DFT results

| compound | space group | case | functional | remark | electron affinity [eV] | measured |
|---|---|---|---|---|---|---|
| Ga4TeS3 | Cm | sheet, 2 layers | TASK | doubtful | 2.8 | - |
| MgLa2MnO6(11-20) surface | R-3, rhombohedral | 8.2 Å thick | HISS | - | 3.8 | - |
| CdMn2Br6 | - | 2D form | GAM | - | 3.9 | - |
| In2Se | P63/mmc | (0001) surface, 5.6 Å film | r2SCAN+SOC | - | 3.6 | - |
| LaCu2F6(010) surface | C2/m, monoclinic | 6.1 Å thick | DFT-PBEsol | - | 5.5 | - |
| TlMnSbI6(11-20) surface | P312, trigonal | 7.5 Å thick | hybrid DFT (HSE06) | - | 3.6 | - |
| Rb2O(11-20) surface | R-3m, rhombohedral | 8.3 Å thick | hybrid DFT (HSE06) | - | 1.2 | - |
| antifluorite Mg2Ge | Fm-3m | (111) surface, 7.4 Å film | HSE06@PBE | - | 2.4 | - |
| BaN6(010) surface | P21/m, monoclinic | 10.8 Å thick | HISS | - | 1.0 | - |
| FrPbCO3F | P-6m2 | (11-20) surface, 10.8 Å film | hybrid DFT (HSE06) | - | 1.5 | - |
| Pb2HgS3(100) surface | C2/m, monoclinic | 12.0 Å thick | DFT (r2SCAN) | - | 3.4 | - |
| WMo2S5Te | - | neutral vacant S site (Va_S) (site 5 of 5) in a sheet, 27 atoms per supercell | DFT-PBEsol | doubtful | 4.2 | - |
| ordered W0.6Mo0.4S2 | - | neutral W-on-Mo antisite defect (W_Mo) (site 1 of 2) in a sheet, 30 atoms per supercell | hybrid DFT (HSE06) | - | 3.9 | - |
| SrYAuSe3(010) surface | P21/m, monoclinic | 4.1 Å thick | DFT-PBEsol | - | 3.7 | - |
| GeS | P63mc | sheet, 3 layers | hybrid DFT (HSE06) | doubtful | 6.1 | GeS (Pnma): electron affinity = 4.11 eV (photoemission ionisation energy minus band gap) |
| Ga2AlN3 | C2221 | (110) surface, 12.7 Å film | hybrid DFT (HSE06) | - | 5.3 | - |